First-principles data

According to DFT-r2SCAN, SrLa12Ni6 in Im-3 has a volume of 30.2 Å³ per atom. According to DFT-r2SCAN, BaYGa2 in P4/mmm has a volume of 27.8 Å³ per atom. At the DFT-r2SCAN level, Tb2Ru3Ge5 in Ibam shows a volume of 17.5 Å³ per atom. According to r2SCAN+rVV10, TlNbO3 in R-3 has a volume of 16.6 Å³ per atom. According to r2SCAN+rVV10, PbAl2I2Br6 in C2/m has a volume of 35.9 Å³ per atom. At the DFT-r2SCAN level, PbSc2(SeO3)4 in P1 shows a volume of 15.4 Å³ per atom. According to r2SCAN+rVV10, Sc5In2Bi2 in Cmce has a volume of 24.6 Å³ per atom. According to DFT-r2SCAN, Zr2ON2 in P1 has a volume of 12.1 Å³ per atom. At the r2SCAN+rVV10 level, La4GeTe3 in Cmmm shows a volume of 33.2 Å³ per atom. According to r2SCAN+rVV10, Li2AgIBr2 in Cmc21 has a volume of 27.9 Å³ per atom. At the r2SCAN+rVV10 level, Rb5AgPoO2 in P4/mmm shows a volume of 33.9 Å³ per atom. At the DFT-r2SCAN level, Y4ScSe5 in I4/mmm shows a volume of 23.2 Å³ per atom. According to r2SCAN+rVV10, NaSbBr2Cl4 in P42/m has a volume of 27.5 Å³ per atom. According to DFT-r2SCAN, Sc3Bi in I4/mmm has a volume of 24.0 Å³ per atom. According to DFT-r2SCAN, Fe3Co in R-3m has a volume of 11.5 Å³ per atom. According to DFT-r2SCAN, YRh4In3 in R-3m has a volume of 17.2 Å³ per atom. According to DFT-r2SCAN, LaMnInS3 in Pnma has a volume of 24.6 Å³ per atom. According to DFT-r2SCAN, Sc2AuC in P63/mmc has a volume of 16.8 Å³ per atom. At the r2SCAN+rVV10 level, Tl2MnTi2Se6 in C2/m shows a volume of 25.1 Å³ per atom. At the r2SCAN+U level, MnPaO3 in R-3c shows a volume of 14.8 Å³ per atom. In experiments on Ag2SeO3 (P21/c), the volume is 14.53 Å³/atom (diffraction). According to DFT-r2SCAN, silver selenite in P21/c has a volume of 14.5 Å³ per atom. According to r2SCAN+U+rVV10, LiFeBr4 in I-4 has a volume of 29.6 Å³ per atom. At the r2SCAN+rVV10 level, C15H10BrFO3S in P-1 shows a volume of 10.5 Å³ per atom. According to DFT-r2SCAN, Ca2NiAsN in P4/mmm has a volume of 18.2 Å³ per atom. At the r2SCAN+rVV10 level, Sr6As2NS in P21/c shows a volume of 29.1 Å³ per atom. According to r2SCAN+U, InMo4O6 in P4/mbm has a volume of 13.2 Å³ per atom. According to DFT-r2SCAN, Ag6Ga2Al in P-1 has a volume of 16.8 Å³ per atom. According to r2SCAN+U, CuNiPuO6 in P42nm has a volume of 11.1 Å³ per atom. According to DFT-r2SCAN, CaNiSn3 in Cmmm has a volume of 23.9 Å³ per atom. Measurements on ZrO2 (P21/c) find a volume of 11.74 Å³/atom (diffraction). According to DFT-r2SCAN, zirconia in Pnma has a volume of 11.9 Å³ per atom. According to DFT-r2SCAN, FeNi4Ir in Cmmm has a volume of 11.5 Å³ per atom. According to DFT-r2SCAN, Y3HgCd3Ga2 in P-62m has a volume of 22.7 Å³ per atom.